First-principles data

[PET-OMAD-S (machine-learned potential)] monoclinic InSc2YN4 [Cm], +1% axial strain in the [100] direction: energy relative to the unstrained cell = 1.121 meV/atom, uniaxial stress, positive in tension = 2.914 GPa
[PBE+D3(BJ)] CdI2-type SnSe2, under biaxial strain of -1.5% in the (0001) plane: energy relative to the unstrained cell = 4.235 meV/atom, mean in-plane stress, positive in tension = -1.805 GPa
[GGA-PBEsol] Pd2Ni5 [R-3m], spins alternating (11-20) planes: largest spin moment on one atom = 0.174 μB, energy relative to the ferromagnetic start = 64.18 meV per Ni atom
[PW91] InGaS2 [P4/mmm]: density of states within about 0.2 eV of the Fermi level = 0.396 states/eV per atom
[DFT-LDA] GeBi3SbTe7 [P3m1], +2.4% biaxial strain in the (0001) plane (remark: doubtful: the gap is so narrow that the bands may be inverted): mean electron mass = 0.12 electron masses
[GGA-PBEsol] orthorhombic Ti4CN3 [Pmmm], under biaxial strain of +1.5% in the (001) plane: longest distance from Ti to its first shell of neighbours = 2.141 Å, strain normal to the (001) plane = -0.934 %
[PET-OMat-S (machine-learned potential)] RbTlTe2 [P63/mmc]: lowest optical phonon at the zone centre (negative if imaginary) = 15.70 cm⁻¹
[r²SCAN] rhombohedral Zr3Si3N8 [R3]: volume = 12 Å³ per atom
[GGA-PBE] hexagonal Ni13Y3B2 [P6/mmm]: net moment = 0.1 μB per atom [observed: Ni13Y3B2 (phase not stated): saturation moment per atom = 0.0139 μB (5 K, in 5 T, weak ferromagnetism)]
[PET-OMAD-S (machine-learned potential)] hexagonal SnInLi [P6_3/mmc]: energy of formation = -0.2 eV per atom
[PET-OMat-S (machine-learned potential)] orthorhombic GaCu2Ag3Ni2 [Pmmm]: shear modulus (Hill average) = 39.11 GPa, Young's modulus (Hill average) = 106.2 GPa, Poisson's ratio (Hill average) = 0.358, longitudinal speed of sound in a polycrystal = 4.331 km/s, transverse speed of sound in a polycrystal = 2.038 km/s, elastic Debye temperature = 282.9 K
[GLLB-SC] YAl7N8 [Cmmm] (remark: doubtful): mean electron mass = 0.49 electron masses
[DFT-LDA] ZnHgI4, free-standing 2D crystal: calculated smallest direct gap = 1.262 eV
[DFT-LDA] SnMoSe4 [P-6m2], -3% biaxial strain in the (0001) plane: density of states within about 0.2 eV of the Fermi level = 0.420 states/eV per atom
[HSE06@PBE] cubic HfPbO3, Pm-3m starting model: calculated smallest direct gap = 3.520 eV [observed: HfPbO3 (perovskite, Pbam): band gap = 3.4 eV (optical measurement)]
[GW (G₀W₀@PBE)] tetragonal Zr3HfO8 [P-4m2], -1% axial strain in the [110] direction: calculated band gap = 5.7 eV
[MACE-MPA-0 (machine-learned potential)] orthorhombic Zn2Be [Amm2]: shear modulus (Hill average) = 38.01 GPa, Young's modulus (Hill average) = 99.48 GPa
[DFT-LDA] TiVP2 [Imm2], +2.4% biaxial strain in the (010) plane (remark: doubtful: the smearing may have much effect on the result): net moment = 0.0 μB per atom
[GGA-PBE] rhombohedral NiIrRu2Si8 [R3m], at 15 gigapascals: density of states within about 0.4 eV of the Fermi level = 0.341 states/eV per atom
[SevenNet-0 (machine-learned potential)] monoclinic CSnO4 [C2] (remark: without LO-TO splitting): top optical phonon = 1196 cm⁻¹
[PET-OMat-S (machine-learned potential)] hexagonal ZrN [P6_3/mmc], relaxed from P-3m1: volume = 12 Å³ per atom [observed: ZrN (Fm-3m): volume = 11.99 Å³/atom (diffraction)]
[GGA-PBEsol] YSb3Te6, free-standing 2D crystal, lattice fixed to that of BiSb3Te6 (remark: doubtful): ionization potential = 5.4 eV
[GGA-PBE] tetragonal Zn2STe [P-4m2]: calculated smallest direct gap = 0.892 eV
[GGA-PBEsol] tetragonal Bi4Au2YLa [P4mm], +1% axial strain in the [100] direction: volume = 26 Å³ per atom